According to G0W0 from r2SCAN, ZnSiAsP (I212121, #24) has a Nv*K* (electrons, G_0W_0) of 2.2, a G0W0 electron effective mass along the lightest direction of 0.26 m₀, a G₀W₀ conduction-band effective mass in the heavy-mass direction of 1.15 m₀, an assured n-type complexity factor calculated with G0W0 of 1.5 and an assured electron DOS mass mde from one-shot GW of 0.50 m₀.

At the r2SCANh level, fergusonite LaNbO4 (C2/c) shows an optical permittivity ε_opt of 4.22, a frequency of the lowest Γ-point optical mode of 94 1/cm and a highest Γ-point phonon frequency including LO–TO splitting of 841 1/cm.

At the DFT-PBEsol level, Y2AgAl3 (Cm, #8) shows a magnetic moment per atom of 0.00 Bohr magnetons per atom.

At the phonons at Γ and the response to a field (r2SCAN) level, ZnSeO3·H2O (P21/c, #14) shows an εs (AMSET input) of 6.7 and an effective polar-mode energy Epo of 53 meV.

According to r2SCAN+U+rVV10, perovskite TlCrO3 has a maximum local magnetic moment of 2.40 μ_B, a μ0M of 0.00 T and an energy advantage of parallel spin alignment over the best alternative arrangement of -23 meV per magnetic atom. Experiment gives TlCrO3 (Pnma) an ordered moment of 2.46 μB (for Cr, 1.5 K, neutron powder diffraction).

According to hybrid DFT (HSE06), Zn4BeS5 (I-4m2, #119) has a magnetic moment per atom of 0.00 Bohr magnetons per atom.

According to DFT (r2SCAN), ZrTaSi (Pnma, #62) has a theoretical Eg of 0.00 eV.

According to DFT (r2SCAN), the (103) surface of ScNi4P3 (P4/mmm) (no spin) has a surface formation energy of 1.35 J m-2.

According to HSE06, with r2SCAN's spin-orbit correction, ZrMo2O8 (zirconium molybdate) (Pmn21, #31) has a theoretical photodiode Eg of 4.63 eV.

According to DFT (r2SCAN), Sc2O2S (P63/mmc) has a magnetic moment per atom of 0.00 Bohr magnetons per atom.

At the DFT (r2SCAN) level, α-NaAlO2 (R-3m) shows a largest principal value of the r2SCAN BTE lattice thermal conductivity tensor at 300 K of 27.84 W/m·K.

According to AMSET without the carriers' screening of phonons (r2SCAN's bands fitted to HSE06's, with spin-orbit coupling), Sr3As4 (Fdd2, #43) has an AMSET hole drift mobility at T = 900 K of 2 cm²/Vs, a (S²σ)_max for hole doping (AMSET, T = 900 K) of 6.8 μW/(cm K²), a thermoelectric power from AMSET for 10¹⁹ holes/cm³ at 900 K of 539 μV/K, a maximum p-type thermoelectric figure of merit at 900 K (assumed κL) of 0.50, a hole mobility μh at 900 K along the second-highest-mobility axis (AMSET) of 3 cm²/Vs and an intrinsic hole–polar-phonon scattering rate at 900 K of 345.0 per ps.

According to DFT (r2SCAN), CsKTiO3 (C2/c, #15) has an enthalpy of formation of -2.62 eV/atom.

At the DFT (r2SCAN) level, Fe3Ni12Zn (Im-3m, #229) shows an enthalpy of formation of -0.13 eV/atom.

At the DFT (r2SCAN) level, Sc5S6 (C2/m, #12) shows a r2SCAN resistivity of a square wire of width 8 nm at 300 K, including any spin-orbit correction of 42.0 μΩ·cm, an electron transport relaxation time τtr at 300 K (Drude model, r2SCAN, incl. any SOC correction) of 9.5 fs, a phonon-limited resistivity at 77 K from the Ziman formula (r2SCAN, including any spin-orbit correction) of 3.02 μΩ·cm, a plasma frequency (r2SCAN, with any SOC correction) of 4.23 eV, a phonon-limited TCR at 300 K (r2SCAN, including any SOC correction) of 0.388 % per K and a ratio of the resistivity along the least conductive direction to that along the most conductive of 1.47.

According to r2SCANh, Sm3AuO6 (P-1, #2) has a V/N of 14.4 A^3/atom. Experiment gives it a volume of 14.46 Å³/atom (diffraction).

At the hybrid DFT (HSE06) level, Y2ZrO5 (Pnma, #62) shows a theoretical smallest direct gap of 4.61 eV.

According to DFT (r2SCAN), Sr2Sn (Pnma, #62) (temperature: 900, carriers: electrons, doping: 19) has an effective polar-mode energy Epo of 15 meV and a longitudinal elastic constant supplied to AMSET of 48 GPa.

At the r2SCAN+rVV10 level, the (131) surface of Ba6Bi3O (Cmc21, #36) shows a surface formation energy of 0.45 J m-2.

According to DFT (r2SCAN), La3Cu2Ge4 (P-62m, #189) has a volumetric mass density of 6.86 g cm⁻³, an E_compound − E_competing phases of 17 meV atom⁻¹, an E_coh of 4.70 eV/atom and a N(EF) of 0.32 per eV per atom.

According to DFT (r2SCAN), the (21-30) surface of Hf (P6/mmm) has a work function of 3.94 eV. In the lab, Hf (hcp, P63/mmc) shows a work function of 3.9 eV (photoemission).

At the DFT (r2SCAN) level, Ho2O3 (holmium oxide) (Ia-3, #206) shows a volumetric mass density of 8.61 g cm⁻³ and an E_compound − E_competing phases of -555 meV atom⁻¹. When it is measured, the density is 8.36 g/cm³ (cubic).

At the r2SCAN+rVV10 with the gap of HSE06, with independent particles level, LiI (lithium iodide) (P63mc, #186) shows an optical constant k of the film at 365 nm of 0.00 and an optical constant n of the film at a wavelength of 365 nm of 1.93.

At the r2SCAN with the coupling to phonons level, ScCu2 (I4/mmm, #139) shows a r2SCAN Sommerfeld coefficient of 3.23 mJ/(mol K²).